Calculated properties

Ca₂VO₃ in P3̄m1, trigonal / PBEsol+DMFT (remark: not the ground state) / largest local d moment surviving at long times in the paramagnet: 2.918 μ_B / largest instantaneous d-shell moment m_inst: 2.993 μ_B
SrCaMgH₆ in P3m1, trigonal, SL with (m, n) = (1, 1) / DFT (LDA) (remark: doubtful) / conduction-band effective mass: 0.44 m_0
RhCu₄ in I4/m, tetragonal / MS2 (remark: doubtful: it includes the strain energy of another functional's geometry) / ΔE_f: 0.04 eV atom⁻¹
CaCdP in C2/m / DFT-PBEsol / ΔE_f: -0.72 eV atom⁻¹
TiCo2Si in Fm-3m / PET-OMat-S (machine-learned potential) / mean atomic volume: 11.9 Å³/atom
HfZrCN in P3̄m1, trigonal, SL with (m, n) = (4, 4) / DFT-r2SCAN / density: 9.986 g/cm^3 / mean NN distance: 2.278 Å / a: 3.241 Å / unit cell dimension c: 21.62 Å / average nearest-neighbor distance around N (CN = 6): 2.307 Å / average nearest-neighbor distance around C (CN = 6): 2.312 Å
L12 FePt3 in Pm-3m / RPA@PBEsol (remark: not the ground state; doubtful: it includes the strain energy of another functional's geometry) / ΔE_f: -0.30 eV atom⁻¹ [experiment: formation enthalpy = -82.6 kJ/mol (give or take 0.024)]
CeSeCl in P4/nmm, tetragonal / DFT-PBEsol / maximum site-projected spin moment: 0.875 μ_B
ZnCdC₂N₄ in R3̄m, rhombohedral, SL with (m, n) = (1, 1) / DFT-PBEsol / Voigt–Reuss–Hill shear modulus: 23.86 GPa / VRH Young's modulus: 66.69 GPa / C11: 120.4 GPa / C12: 75.53 GPa / C13: 86.54 GPa / C33: 335.3 GPa
PbZnSeTe, sheet, bilayer, 180° twist, Se above a hollow site / HSE06+D3 / computed band-gap energy: 1.48 eV
LiTaO2 in P63/mmc / DFT-PBEsol / average high-frequency dielectric constant: 7.718 / orientationally averaged refractive index in the long-wavelength limit: 2.778
Ru₂CuAl₃ in Cmmm, orthorhombic / DFT-r2SCAN / mean atomic volume: 13.1 Å³/atom
MgGeSb2 in I-42d / LC-ωPBE / computed band-gap energy: 5.06 eV
CoNiGa₂ in P4/mmm, tetragonal, SL with (m, n) = (1, 1) / DFT-PBEsol / density: 9.138 g/cm^3 / mean NN distance: 2.474 Å / a: 2.753 Å / unit cell dimension c: 6.163 Å / average nearest-neighbor distance around Co (CN = 8): 2.466 Å / average nearest-neighbor distance around Ni (CN = 8): 2.500 Å
MnCoFe₆Pd₂Ni₂ in Pm, monoclinic, SL with (m, n) = (1, 1) / DFT-HSE06 / net spin moment: 2.16 μ_B/atom
Ag₂Zn₂InGa in Pm, monoclinic / MACE-MPA-0 (machine-learned potential) (remark: doubtful: it relaxed to a cell whose proportions differ from the given one's by over 8%) / Voigt–Reuss–Hill shear modulus: 10.29 GPa / VRH Young's modulus: 29.20 GPa / polycrystalline Poisson's ratio ν (Hill average): 0.419 / longitudinal sound velocity v_l (polycrystalline): 3.047 km/s / polycrystalline transverse sound velocity: 1.136 km/s / Debye temperature from elastic constants: 145.3 K
Fe₂Co₂Al₃Si in P4/mmm, tetragonal, SL with (m, n) = (4, 4) / DFT-PBEsol / ΔE_f: -0.55 eV atom⁻¹
Cu₅Pt₅InPb in Pmmm, orthorhombic, SL with (m, n) = (1, 1) / DFT-r2SCAN / density of states N(E) averaged over approximately E_F ± 0.4 eV: 0.310 states/eV per atom
Ni2Au in P-3m1 / DFT-PBEsol / mean atomic volume: 13.0 Å³/atom
Nb2NiRu in Pmmm, 3 + 3 superlattice / DFT-PBEsol / ΔE_f: -0.16 eV atom⁻¹
LiCuAl₂Se₄ in I4̄, tetragonal / DFT-r2SCAN / reciprocal of the direction-averaged inverse hole effective mass: 0.846 m_0
BiNbO4 in Cmc21 / DFT-HSE06 / computed band-gap energy: 3.71 eV [experiment: BiNbO4 (Pnna): optical gap = 3.08 eV (at an unstated temperature, by diffuse reflectance, on a polycrystal)]
NbGa in I41/amd / revTPSS / density of states N(E) averaged over approximately E_F ± 0.4 eV: 0.345 states/eV per atom
Fe₄MnCoPt₄Ni₂ in P4mm, tetragonal, SL with (m, n) = (1, 1) / MACE-MPA-0 (machine-learned potential) / bulk modulus B_0: 203 GPa
IrCo₃ in Imm2, orthorhombic / DFT-r2SCAN / density of states N(E) averaged over approximately E_F ± 0.4 eV: 0.853 states/eV per atom / spin polarisation near the Fermi level: -44.61 % / maximum site-projected spin moment: 1.941 μ_B
Ag₂SiTeSe₂ in Cmc2₁, orthorhombic / mBEEF (remark: doubtful: it includes the strain energy of another functional's geometry) / ΔE_f: -0.24 eV atom⁻¹
Cr6CoRh in Pm-3, 1 + 1 superlattice / DFT-PBEsol / net spin moment: 0.24 μ_B/atom
MgCu₂SnSe₂S₂ in P2, monoclinic, SL with (m, n) = (1, 1) / MACE-MPA-0 (machine-learned potential) / bulk modulus B_0: 55 GPa
triiron nitride (Fe₃N) in P6₃22, hexagonal / DFT-r2SCAN / density of states N(E) averaged over approximately E_F ± 0.4 eV: 0.692 states/eV per atom / spin polarisation near the Fermi level: -29.05 % / maximum site-projected spin moment: 2.525 μ_B [experiment: ordered moment = 2.2 μB (powder, for Fe, 4.2 K, time-of-flight neutron diffraction)]
PtPdCo3 in Imm2 / HSE12 / density of states N(E) averaged over approximately E_F ± 0.4 eV: 0.281 states/eV per atom / spin polarisation near the Fermi level: -19.99 % / maximum site-projected spin moment: 2.300 μ_B
LaBrClI in Pm, monoclinic, SL with (m, n) = (3, 3) / DFT-HSE06 / density: 4.880 g/cm^3 / mean NN distance: 3.071 Å / a: 7.742 Å / b-axis lattice constant: 13.58 Å / unit cell dimension c: 8.215 Å / angle between the a and c axes of the conventional cell: 115.7 °
Ag₂ScAlO₄ in P2/m, monoclinic, SL with (m, n) = (3, 3) / DFT-HSE06 / ΔE_f: -2.18 eV atom⁻¹